{"compound": "Fe2CoPtB2", "space_group": "Fmm2, orthorhombic", "method": "DFT-r2SCAN", "remark": "doubtful", "mean atomic volume [Å³/atom]": 9.9}
{"compound": "Hf2TaS3Te3", "space_group": "Cm", "system": "sheet, 1 layer", "method": "rMS-RPBEl", "DOS within ~0.2 eV of EF [states/eV per atom]": 0.433}
{"compound": "Ru5Pt3Al8", "space_group": "Pm-3m", "method": "DFT-PBEsol", "mean atomic volume [Å³/atom]": 13.4}
{"compound": "FrSeO2F (010)", "space_group": "P21/m, monoclinic", "system": "t_film = 16.5 Å", "method": "BEEF-vdW", "E_vac − E_CBM [eV]": 2.94}
{"compound": "La3Ag2Al4", "system": "(001) slab, ≈8-Å-thick layer with the outermost Al substituted by Mg, indices in the ordered crystal's lattice basis", "method": "HSE12s", "work function φ [eV]": 3.28}
{"compound": "InAlS3", "space_group": "C2/m, monoclinic", "system": "neutral interstitial aluminum (Al_{i}), calculated in a cell of 30 atoms", "method": "HSE06+D3(BJ)", "remark": "doubtful", "calculated largest energy gap near the Fermi level [eV]": 0.859}
{"compound": "Mo4S2SeTe5", "space_group": "P3m1", "system": "P substituting for S (site 2 of 2), 1 in 6", "method": "rev-vdW-DF2", "substitutional energy [eV]": 1.17}
{"compound": "SrCaCu2Cl8", "space_group": "I422, tetragonal", "method": "PET-OMat-S (machine-learned potential)", "mean atomic volume [Å³/atom]": 24.4}
{"compound": "CrCo2Zn2", "space_group": "I4/mmm, tetragonal", "system": "neutral chromium vacancy (V_{Cr}), 25-atom supercell, elemental reference states", "method": "SevenNet-0 (machine-learned potential)", "formation energy [eV]": 1.82}
{"compound": "Mo2CrRuN4", "space_group": "P3m1, trigonal", "method": "r2SCAN+rVV10", "enthalpy of formation [eV atom⁻¹]": -0.29}
{"compound": "MnCoNi2", "space_group": "I4/mmm", "method": "PET-OMat-S (machine-learned potential)", "bulk modulus [GPa]": 154}
{"compound": "In2Al4P5Sb", "space_group": "P3m1, trigonal", "system": "neutral interstitial aluminum (Al_{i}), 36-atom supercell, elemental reference states", "method": "MACE-MPA-0 (machine-learned potential)", "formation energy [eV]": 2.15}
{"compound": "FeBiO4", "space_group": "Cmmm, orthorhombic", "system": "neutral bismuth on the iron site (Bi_{Fe}), calculated in a cell of 24 atoms", "method": "DFT-HSE06", "DOS within ~0.4 eV of EF [states/eV per atom]": 0.088, "spin polarization P close to the Fermi level [%]": -31.64, "total spin moment per cell [μB]": 14.14, "max. atomic spin moment ms [μB]": 4.168}
{"compound": "FePt5Zn4", "space_group": "P4/mmm", "system": "(101) surface, 11.1 Å film", "method": "MACE-MPA-0 (machine-learned potential)", "surface energy per unit area [J/m2]": 1.71}
{"compound": "MgB2GeO6", "space_group": "R-3, rhombohedral", "method": "DFT (LDA)", "calculated largest energy gap near the Fermi level [eV]": 4.552, "calculated energy separation between the highest filled and lowest empty states [eV]": 4.552}
{"compound": "Na2PbI4", "space_group": "Cmmm", "method": "DD-PBE0", "calculated largest energy gap near the Fermi level [eV]": 4.265, "calculated energy separation between the highest filled and lowest empty states [eV]": 4.265}
{"compound": "Ag2HgSiSe4 (100)", "space_group": "I-42m, tetragonal", "system": "t_film = 11.7 Å", "method": "PET-MAD-S 1.6 (machine-learned potential)", "surface energy per unit area [J/m2]": 0.41}
{"compound": "GdCuO3 (100)", "space_group": "Pnma, orthorhombic", "system": "t_film = 6.2 Å", "method": "MACE-MPA-0 (machine-learned potential)", "surface energy per unit area [J/m2]": 0.96}
{"compound": "Ta2Pt4Ni3", "system": "(001) slab, ≈8-Å-thick layer with the outermost Ni substituted by Ru, indices in the ordered crystal's lattice basis", "method": "v2-sregTM", "DOS within ~0.2 eV of EF [states/eV per atom]": 1.171}
{"compound": "Ca6GaAl (100)", "space_group": "I4/mmm, tetragonal", "system": "t_film = 13.1 Å", "method": "DFT (LDA)", "remark": "doubtful", "DOS within ~0.2 eV of EF [states/eV per atom]": 0.956}
{"compound": "CdCl2", "space_group": "R-3m", "method": "rev-vdW-DF2", "calculated electronic band gap [eV]": 3.26, "observed": "band gap 6.4 eV (single crystal, near-normal-incidence reflectance)"}
{"compound": "MgBi4O8", "space_group": "P1, triclinic", "system": "tin-on-bismuth substitution (Sn_{Bi}) (site 3 of 4), 1 of 8 replaced", "method": "DFT (LDA)", "calculated largest energy gap near the Fermi level [eV]": 1.269, "calculated energy separation between the highest filled and lowest empty states [eV]": 0.000}
{"compound": "K6CuSi2O8", "space_group": "P-1, triclinic", "system": "sulfur-on-oxygen substitution (S_{O}) (site 3 of 4), x_S = 12.5%", "method": "r2SCAN+D3(BJ)-ATM", "total spin moment per cell [μB]": 1, "max. atomic spin moment ms [μB]": 0.557}
{"compound": "Cd4SeS2Te", "space_group": "Cm, monoclinic", "method": "DFT-PBEsol", "enthalpy of formation [eV atom⁻¹]": -0.52}